GGA-PBE run on Si2CGe (P-4m2, tetragonal), -1% (001) biaxial strain finished: volume per atom = 15.1 Å³/atom
WC run on YBiTeSe (R3m) finished: density of electronic states g(E) within roughly 0.2 eV on either side of the Fermi level = 0.525 states/eV per atom, ⟨vF⟩ = 4.540 10⁵ m/s
GGA-PBEsol run on KLiTaNbSe6 (R3) finished: directional harmonic mean hole mass ⟨1/mh*⟩⁻¹ = 0.696 m₀
GGA-PBEsol run on MoWTaP3 (P3m1, trigonal), uniaxial strain ε = +4.5% along [0001] (remark: doubtful: the k-mesh, or the interpolation on it, may be too coarse) finished: density of electronic states g(E) within roughly 0.2 eV on either side of the Fermi level = 0.423 states/eV per atom
r²SCAN+D3(BJ) run on CdCsIBr2 (P4/mmm, tetragonal), at the lattice parameters of CsPbIBr2 (remark: doubtful) finished: directional harmonic mean hole mass ⟨1/mh*⟩⁻¹ = 1.385 m₀
PET-OMat-S (machine-learned potential) run on Mo2S3Se, isolated sheet, biaxial strain ε∥ = +0.5% finished: strain energy Es = 0.691 meV per atom, mean in-plane stress (σxx + σyy)/2 (negative in compression) = 0.737 N/m
r²SCAN run on Zn2KBO3Cl2 (R32, rhombohedral), +0.8% (0001) biaxial strain finished: calculated energy band gap = 4.38 eV; vs expt.: unstrained Zn2KBO3Cl2 (R32): optical gap 6.39 eV (UV absorption)
GGA-PBEsol run on beta-HgCu2I4 (I-42m, tetragonal) finished: volume per atom = 31.8 Å³/atom; vs expt.: volume 32.45 Å³/atom (diffraction)
rev-vdW-DF2 run on GaSc3Ge (Pm-3m, cubic) finished: longitudinal sound velocity vl (polycrystalline) = 5.348 km s⁻¹, aggregate shear-wave velocity VS = 3.107 km s⁻¹, θD from elastic constants = 351.1 K
rev-vdW-DF2 run on NbW3Se8 (Pmm2), +2.4% uniaxial strain along [100] finished: density of electronic states g(E) within roughly 0.4 eV on either side of the Fermi level = 0.258 states/eV per atom
SevenNet-l3i5 (machine-learned potential) run on CSi3O8 (P3, trigonal) finished: volume per atom = 13.6 Å³/atom
MACE-MPA-0 (machine-learned potential) run on Ta7WC6Si2 (Cm), +1.6% uniaxial strain along [001], other dimensions held finished: strain energy Es = 3.402 meV per atom, uniaxial stress σ (positive in tension) = 5.258 GPa
GGA-PBEsol run on NiSnPF (P4/mmm, tetragonal) finished: E_f = -0.44 eV/atom
PW91 run on CuHf (R-3m, rhombohedral) finished: density of electronic states g(E) within roughly 0.2 eV on either side of the Fermi level = 1.110 states/eV per atom, ⟨vF⟩ = 3.341 10⁵ m/s
rev-vdW-DF2 run on Al2In2YN5 (Cm, monoclinic), uniaxial strain ε = +2% along [010] finished: me* = 0.22 m₀
SevenNet-0 (machine-learned potential) run on B2 ZrCu, -1.5% (111) biaxial strain finished: strain energy Es = 3.781 meV per atom, avg. in-plane stress (+ = tension) = -2.325 GPa